| Compound | Symmetry | Case | Functional | Remark | Result | measured |
|---|---|---|---|---|---|---|
| MgZn3TeSe3 | Pm | - | DFT (PBEsol) | - | bulk modulus B 56 GPa | - |
| Br6CaSn2 | R-3m | - | PBE0 | - | computed lowest direct band-gap energy E_dir 3.609 eV | - |
| CdCl6CsTl | P312 | - | r2SCAN+SOC | - | formation energy -1.39 eV per atom | - |
| silver gallate | I-42d | -1.2% axial strain in the [110] direction | vdW-DF-cx | - | density of states within about 0.2 eV of the Fermi energy 0.217 states/eV per atom | - |
| CuNiSr2 | R3m | - | DFT-LDA | - | volume per atom 27.5 Å³/atom | - |
| rock-salt ZnO | Fm-3m | -0.5% uniaxial strain along [111] | HSE06+BSE | - | RI at 589 nm (incl. excitons) 2.210 | unstrained ZnO (wurtzite, P63mc): refractive index 2 (300 K) |
| CaIr2SiGe | I4mm | +1% biaxial strain in the (100) plane | HSE06 hybrid DFT | - | density of states within about 0.2 eV of the Fermi energy 0.209 states/eV per atom; strain energy E_s 2.842 meV atom⁻¹; ⟨σ_∥⟩ (tension positive) 2.619 GPa | - |
| K2Na2O4Si | C2/m | - | DFT (PBEsol) | without LO-TO splitting | highest phonon wavenumber at q = 0 (without LO–TO splitting) 655 cm⁻¹ | - |
| Au3Cu | P4/mmm | - | DFT (PBEsol) | doubtful | avg. Fermi velocity v_F 10.09 10⁵ m/s | - |
| Ba3Zr2PbO9 | P-3m1 | - | r2SCAN+rVV10 | - | computed VBM–CBM gap 3.46 eV | - |
| TiV | Pm-3m | - | r2SCAN meta-GGA | not the ground state; doubtful; without LO-TO splitting | highest phonon wavenumber at q = 0 (without LO–TO splitting) 238 cm⁻¹ | - |
| Al2As3In2P | P-4m2 | - | PBEsol+D3(BJ)-ATM | - | volume per atom 24.1 Å³/atom | - |
| W4GeSi7 | P4mm | - | r2SCAN meta-GGA | - | resistivity ρ at 300 K 11.7 μΩ·cm | - |
| Ba3GeOS4 | R3m | - | HSE06 hybrid DFT | - | computed VBM–CBM gap 3.68 eV | Ba3GeOS4 (orthorhombic antiperovskite-type, Pca21): band gap 3.63 eV (powder, diffuse reflectance spectroscopy) |
| HfS3SeV | P3m1 | - | vdW-DF-cx | - | density of states within about 0.2 eV of the Fermi energy 0.304 states/eV per atom; spin polarization around the Fermi energy 60.03 %; largest atomic spin magnetic moment 1.079 μ_B | - |
| Au2SnTe4Zn | I-4 | - | r2SCAN meta-GGA | - | ρ_calc 7.174 g/cc; nearest-neighbor distance averaged over all atoms 2.697 Å; lattice parameter a 6.338 Å; c 12.54 Å; average distance from the Sn site to its 4 nearest neighbors 2.816 Å | - |
| RbTlO2 | R3m | - | DFT (PBEsol) | without LO-TO splitting | highest phonon wavenumber at q = 0 (without LO–TO splitting) 412 cm⁻¹ | - |
| HfZrRh2P2 | R3m | - | rMGGAC | - | hole effective mass m_h* harmonically averaged over directions 0.317 m_0 | - |
| LiO2Ta | P63/mmc | - | LDA+U | doubtful | effective mass of electrons 2.22 m_0 | - |
| Pb2ZnS3 | Immm | on the lattice of Pb2CdS3 | r2SCAN meta-GGA | - | nearest-neighbor distance averaged over all atoms 2.748 Å; average distance from the Zn site to its 6 nearest neighbors 2.734 Å | - |
| CoGa2Nb | P4/mmm | -1% axial strain in the [100] direction | MACE-MPA-0 (machine-learned potential) | - | volume per atom 14.2 Å³/atom | - |
| C2Hf2Ta | R-3m | - | PET-OMAD-S (machine-learned potential) | - | elastic modulus C44 119.6 GPa; isotropic Poisson ratio (VRH) 0.237; longitudinal sound velocity v_l (polycrystalline) 5.137 km s⁻¹; transverse elastic wave velocity in the polycrystal 3.017 km s⁻¹; Debye temperature from elastic wave velocities 414.5 K | - |
| MgYIr2Ga2 | P-3m1 | +2% biaxial strain in the (0001) plane, other dimensions held | DFT (PBEsol) | - | density of states within about 0.2 eV of the Fermi energy 0.342 states/eV per atom; strain energy E_s 13.96 meV atom⁻¹; ⟨σ_∥⟩ (tension positive) 6.319 GPa | - |
| Cu2PtTi | P4/mmm | fixed HfPtCu2 cell | BLYP | - | density of states within about 0.2 eV of the Fermi energy 1.132 states/eV per atom; avg. Fermi velocity v_F 2.773 10⁵ m/s; spin polarization around the Fermi energy 20.47 %; largest atomic spin magnetic moment 0.753 μ_B | - |